Simulation summary

| Formula | Space group | Case | Functional | Result | expt. |
|---|---|---|---|---|---|
| GaAl6BN8 | F-43m | neutral Ga interstitial, 32-atom cell | HSE06 hybrid DFT | calculated largest spacing between adjacent energy levels near the Fermi level 2.857 eV; calculated electronic gap between occupied and empty levels 0.000 eV | - |
| delafossite AgAlO2 | R-3m | - | HSE06 hybrid DFT | calculated largest spacing between adjacent energy levels near the Fermi level 2.828 eV; calculated electronic gap between occupied and empty levels 2.828 eV | optical gap 3.6 eV (powder, diffuse reflectance) |
| tetragonal Br₂Zn | No. 137 | Cu-on-Zn substitution (Cu_Zn), 1 of 8 replaced | HSE06+D3(BJ) | calculated largest spacing between adjacent energy levels near the Fermi level 3.487 eV; calculated electronic gap between occupied and empty levels 0.000 eV; cell spin magnetic moment 1 μB; largest atomic spin magnetic moment 0.409 μB | - |
| monoclinic ordered Mg₀.₃₇₅Cd₀.₁₂₅Zn₀.₅S | No. 8 | Li-on-Mg substitution (Li_Mg) (site 2 of 3), 1 of 6 replaced | HSE06 hybrid DFT | calculated largest spacing between adjacent energy levels near the Fermi level 3.354 eV; calculated electronic gap between occupied and empty levels 0.000 eV | - |